DFT results

Compound & Theory & Cell volume per atom [A^3/atom] & measured \\
\hline
beta-NaS & LDA & 20.4 & NaS (R-3m): volume = 26.23 Å³/atom (diffraction) \\